Computed values

We ran r2SCAN+D3(BJ) on GeBi$_{6}$Te$_{10}$ [#166] (-3.6% biaxial strain in the (0001) plane) and found that its volume is 32.7 Å³/atom.
We ran DFT (PBEsol) on AgRu [#123] and found that its volume is 14.9 Å³/atom.
We ran hybrid DFT (HSE06) on MgV$_{2}$P$_{2}$O$_{10}$ [#12] (-1% uniaxial strain along [010]) and found that its volume is 11.6 Å³/atom.
We ran MACE-MPA-0 (machine-learned potential) on cesium nickel fluoride (CsNiF$_{3}$) [#221] (remark: not the ground state) and found that its volume is 15.4 Å³/atom. Experiment gives CsNiF3 (P63/mmc) a volume of 17.60 Å³/atom (diffraction).
We ran hybrid DFT (HSE06) on ordered PbSe$_{0.5}$S$_{0.5}$ [#123] and found that its volume is 28.0 Å³/atom.
When SnPSe [#52] (-2% biaxial strain in the (001) plane) is calculated with r2SCAN+rVV10, the volume is 27.2 Å³/atom.
We ran DFT (r2SCAN) on Ta$_{4}$Os$_{2}$NiPdSn$_{4}$ [#82] (+1.5% biaxial strain in the (001) plane) and found that its volume is 19.7 Å³/atom.
We ran Stillinger-Weber (force field) on Hg4ZnSe4Te [Imm2] (-2% biaxial strain in the (001) plane) and found that its volume is 27.6 Å³/atom.
When AgGaSeSO8 [C2/m] (C2/m order with 100% unlike pairs) is calculated with DFT (PBEsol), the volume is 13.0 Å³/atom.
When CrB [Cmcm] is calculated with DFT (r2SCAN), the volume is 8.2 Å³/atom. In the lab, CrB (Cmcm) shows a volume of 8.55 Å³/atom (diffraction).
We ran DFT (r2SCAN) on ScCu$_{2}$Zn [#221] and found that its volume is 14.7 Å³/atom.
We ran r2SCAN+SOC on rutile-type iridium oxide and found that its volume is 10.7 Å³/atom. In the lab, it shows a volume of 10.68 Å³/atom (diffraction).
We ran DFT (PBEsol) on SnGe$_{5}$ [#8] (at 1 GPa) and found that its volume is 24.3 Å³/atom.
We ran DFT (LDA) on chromium hexafluoride (CrF$_{6}$) [#148] (-0.75% biaxial strain in the (11-20) plane) and found that its volume is 10.7 Å³/atom.
When Al5NP2As2 [R3m] is calculated with GFN1-xTB (tight binding), the volume is 19.7 Å³/atom.
We ran MACE-MPA-0 (machine-learned potential) on Dy2Pd3ZnSi4 [P-4m2] and found that its volume is 17.3 Å³/atom.
We ran DFT (PBEsol) on Fe$_{2}$YO [#74] (-1% uniaxial strain along [010]) and found that its volume is 13.8 Å³/atom.
When LaNiRuGe$_{2}$ [#129] is calculated with PET-OMat-S (machine-learned potential), the volume is 18.1 Å³/atom.
We ran DFT (r2SCAN) on PuIn$_{3}$ [#221] and found that its volume is 24.9 Å³/atom.
We ran PET-OMat-S (machine-learned potential) on ordered cubic perovskite lead indium niobate and found that its volume is 14.3 Å³/atom.
We ran DFT (r2SCAN) on Mn2O3 [R-3c] (remark: doubtful: this method may have relaxed the cell to another structure than the given one) and found that its volume is 10.0 Å³/atom. In experiments on Mn2O3 (Ia-3), the volume is 10.45 Å³/atom (diffraction).
When MgPbMo$_{2}$O$_{8}$ [#82] is calculated with hybrid DFT (HSE06), the volume is 13.1 Å³/atom.
We ran r2SCAN+D3(BJ) on W$_{3}$SnSe$_{8}$ [#187] and found that its volume is 21.7 Å³/atom.
When Ba$_{4}$ZnO$_{5}$ [#79] is calculated with DFT (r2SCAN), the volume is 19.2 Å³/atom.
We ran non-SCC DFTB (tight binding) on silica (SiO$_{2}$) [#1] (+1% uniaxial strain along [100]) and found that its volume is 16.3 Å³/atom. Experiment gives unstrained SiO2 (P1) a volume of 14.74 Å³/atom (diffraction).
When Fe5Ge [P4/mmm] is calculated with PET-OMat-S (machine-learned potential), the volume is 11.8 Å³/atom.
We ran DFT (PBEsol) on tantalum phosphide (TaP) [#109] (+0.8% uniaxial strain along [110]) and found that its volume is 15.5 Å³/atom.
When LaZnGeI [#166] is calculated with rev-vdW-DF2, the volume is 29.0 Å³/atom.
When Hf$_{2}$ZrSiC$_{4}$ [#156] (P3m1 order with 20% unlike pairs) is calculated with SevenNet-0 (machine-learned potential), the volume is 14.4 Å³/atom.
We ran PET-OMAD-S (machine-learned potential) on Zr$_{2}$Ta$_{3}$Cr [#166] (-1.2% uniaxial strain along [1-100]) and found that its volume is 18.3 Å³/atom.
We ran DFT (PBEsol) on Ba4SiCl4 [C2/m] and found that its volume is 38.5 Å³/atom.
We ran GFN1-xTB (tight binding) on ordered Ge$_{0.875}$Sn$_{0.125}$ [#215] and found that its volume is 25.2 Å³/atom.